Compound; Space group; System; Functional; Remark; Result; experimental value
orthorhombic LaScO3; Pnma; -; HSEsol; -; theoretical band gap 5.84 eV; band gap 6.0 eV (onset of optical conductivity)
Zr2CSn MAX phase; -; point defect B_C, 1 out of 8; DFT (PBE); -; DOS within ~0.4 eV of EF 0.384 states/eV per atom; -
cubic perovskite KNiF3; -; point defect Au_Ni, 1 out of 6; DFT (PBE); -; theoretical HOMO-LUMO gap 0.046 eV; -
Ga2SeS; P-3m1; sheet, 3 layers; PBE+D3(BJ); -; "average nearest-neighbor distance 2.418 Å; thickness d from the bottommost to the topmost atom 20.49 Å; mean interlayer distance 7.870 Å"; -
V2RuCoGe2 (100); Pmn21; d_slab = 3.8 Å; DFT-LDA; -; DOS within ~0.2 eV of EF 0.946 states/eV per atom; -
PdNiSi2; Pmc21; (010) surface, 5.8 Å film; r2SCAN meta-GGA; -; work function φ 4.27 eV; -
ordered K0.5Rb0.5Au; Fm-3m; point defect Ba_Rb, Ba doping level: 12.5%; r2SCAN meta-GGA; -; "lattice parameter along the a axis 8.023 Å; ⟨d⟩ from the doped site to its 8 NNs 3.298 Å; relative change in mean atomic volume -0.490 %"; -
Ti4NbRu5; P4/m; Ta substituting for Ti, 1 in 12; MACE-MPA-0 (machine-learned potential); -; energy of substitution 0.82 eV; -
PbSnO3; R3c; -; SevenNet-0 (machine-learned potential); -; volume per atom 14.1 Å³/atom; PbSnO3 (Fd-3m): volume 15.39 Å³/atom (diffraction)
TaCo2Ag; P4/mmm; vanadium substituting for Ta, V doping level: 12.5%; DFT (PBE); -; "lattice parameter along the a axis 4.006 Å; lattice parameter c 3.378 Å; ⟨d⟩ from the doped site to its 12 NNs 2.654 Å; relative change in mean atomic volume -0.843 %"; -
SiGe; Pmma; under +3% of biaxial strain in the (010) plane ({110} on the underlying cubic axes); HSE06 hybrid DFT; -; "theoretical maximum bandgap in the neighbourhood of the Fermi energy 0.440 eV; theoretical HOMO-LUMO gap 0.440 eV"; Si0.5Ge0.5 (alloy, amorphous): optical gap 1.43 eV (film, hydrogenated a-Si,Ge:H, about 50 at.% Ge, magnetron sputtered, Tauc plot)
2H-CuGaO2 (11-20); -; d_slab = 5.9 Å; DFT (PBEsol); -; surface energy 1.00 J m⁻²; -
CuAu-ordered InGaP2; P-4m2; -; PBE+D3; -; "theoretical maximum bandgap in the neighbourhood of the Fermi energy 0.996 eV; theoretical HOMO-LUMO gap 0.996 eV"; InGaP2 (phase not stated): band gap 1.83 eV (p-type layer in tandem cell)
BAl2P2As; Imm2; -; PBE0@PBE; -; theoretical lowest direct band-gap energy E_dir 2.776 eV; -
1T-PtSSe; -; two-dimensional (2D) nanosheet, 5-layer; PBE+D3(BJ); -; cleavage energy Ecl 0.75 J m⁻²; -
Hf3CoRu2B3; Amm2; -; DFT-LDA; -; mixing energy relative to HfRuB and HfCoB in the P-62m structure 7.899 meV/atom; -
La3LuO6 (010); Cm; d_slab = 5.8 Å; DFT (PBE); doubtful: it includes the strain energy of another functional's geometry; surface energy 1.00 J m⁻²; -
HfSiC2 (11-20); R3m; d_slab = 9.8 Å; PET-OMAD-S (machine-learned potential); -; surface energy 1.42 J m⁻²; -
C; Ia-3; (001) surface, 4.5 Å film, hydrogen-capped; PBE0@PBE; -; theoretical band gap 4.41 eV; C (diamond, Fd-3m): band gap 5.45 eV (undoped)
BiSbTe2Se; R3m; two-dimensional (2D) nanosheet, 1 layer thick; r2SCAN+D3(BJ); -; theoretical lowest direct band-gap energy E_dir 1.187 eV; -
ordered WS0.25Se1.75; Pm; neutral point defect V_W (site 2 of 4), supercell size: 24 atoms, reference: pure elements; optB86b-vdW; doubtful: it includes the strain energy of another functional's geometry; ΔEf 4.71 eV; -
Ti4HgPbC2; P-6m2; neutral Ti vacancy (site 1 of 2), 32-atom cell, from the pure elements; DFT (PBEsol); -; ΔEf 4.22 eV; -
Ge2SbAlSe5; P3m1; two-dimensional (2D) nanosheet, 1 layer thick; DFT-LDA; doubtful: it includes the strain energy of another functional's geometry; heat of formation -0.35 eV atom⁻¹; -
YTeF; P4/nmm; (100) surface, 8.1 Å film; DFT (PBE); -; theoretical band gap 1.36 eV; -
InNbSe2Te2; P2/m; point defect Cl_Te, 1 out of 8; rev-vdW-DF2; -; DOS within ~0.4 eV of EF 0.416 states/eV per atom; -
ScSbO4; I-4; point defect Lu_Sc, 1 out of 8; r2SCAN+D3(BJ)-ATM; -; "theoretical maximum bandgap in the neighbourhood of the Fermi energy 4.248 eV; theoretical HOMO-LUMO gap 4.248 eV"; -
NbCd3; Pm-3m; -; r2SCAN meta-GGA; -; "DOS within ~0.2 eV of EF 0.409 states/eV per atom; average Fermi velocity 4.941 10⁵ m/s"; -
rock-salt BaTe; Fm-3m; -; PET-MAD-S 1.6 (machine-learned potential); -; volume per atom 43.7 Å³/atom; volume 42.62 Å³/atom (diffraction)
PbGeCSi; R3m; neutral C vacancy, 28-atom cell; AM05; -; DOS within ~0.4 eV of EF 0.216 states/eV per atom; -
ordered W0.75Mo0.25 (010); Immm; d_slab = 6.8 Å; DFT (PBE); -; surface energy 3.24 J m⁻²; -
Ga2AlSbAs2 (100); Imm2; d_slab = 8.3 Å; revTPSS; -; E_vac − E_VBM 4.81 eV; -
9R-ZnS; R3m; (11-20) surface, 5.8 Å film; r2SCAN meta-GGA; -; E_vac − E_VBM 6.44 eV; ZnS (phase not stated): ionisation energy 7.5 eV